Calculated properties

Compound, Symmetry, Case, Theory, Remark, Result, experiment
RhNiFe2Ge8, Immm, -, r2SCAN, -, density of states within about 0.4 eV of the Fermi level 0.270 states/eV per atom; spin polarisation near the Fermi level 26.94 %; largest spin moment on one atom 1.136 μB, -
keatite (SiO2), P4_32_12, shear strain of +2.4% between the [001] and [110] directions, non-SCC DFTB (tight binding), -, energy relative to the unstrained cell 0.492 meV/atom; shear stress 0.493 GPa, -
Co4LaCaAs4, P4/mmm, -, HSE06, -, transverse speed of sound in a polycrystal 3.071 km/s; elastic Debye temperature 397.0 K, -
TaTiO4, P2_1/c, -, PBEsol, -, density of states within about 0.4 eV of the Fermi level 0.502 states/eV per atom; spin polarisation near the Fermi level 50.80 %; largest spin moment on one atom 0.635 μB, -
AlInAg2SSe3, P1, -, PBEsol, -, electron effective mass 0.09 m_e, -
AlSiSb, P3m1, (11-20) in-plane biaxial strain of +1.5%, r2SCAN, -, calculated smallest direct gap 0.202 eV, -
Ni7Hf, P-6m2, -, HSE06, doubtful: the cell isn't fully relaxed, calculated band gap 0.00 eV, -
Ni4PtFeMn4, P4mm, -, PBEsol, -, elastic constant C13 157.2 GPa; elastic constant C33 173.0 GPa; elastic constant C44 120.8 GPa; largest spin moment on one atom 3.440 μB; Poisson's ratio (Hill average) 0.360, -
VSb3S8, R-3m, with the lattice vectors of VSb3Se8, vdW-DF, -, magnetic moment 0.13 μB/atom, -
Ta6Hf2SiGe3, C2, -, LDA, -, density of states within about 0.4 eV of the Fermi level 0.584 states/eV per atom, -
AuKSe, Cmcm, -, r2SCAN, -, volume 30.0 Å³/atom, volume 29.27 Å³/atom (diffraction)
AlCr2TiC2, P6_3/mmc, "uniaxial ε_[0001] = +2%, ε_⊥ = 0", r2SCAN, -, calculated band gap 0.00 eV, -
SnPb4Se3Te2, R-3m, -, LDA, -, calculated smallest direct gap 0.255 eV, -
C18H4I4N4S4, P-1, under 6 GPa pressure, rVV10, -, calculated band gap 1.04 eV, -
Al4CO4, Cmc2_1, -, M06-HF, -, calculated band gap 10.21 eV, -
Ag2ZnAsSeS3, Cm, Cm order with 50% unlike pairs, PBEsol, -, formation energy -0.19 eV/atom, -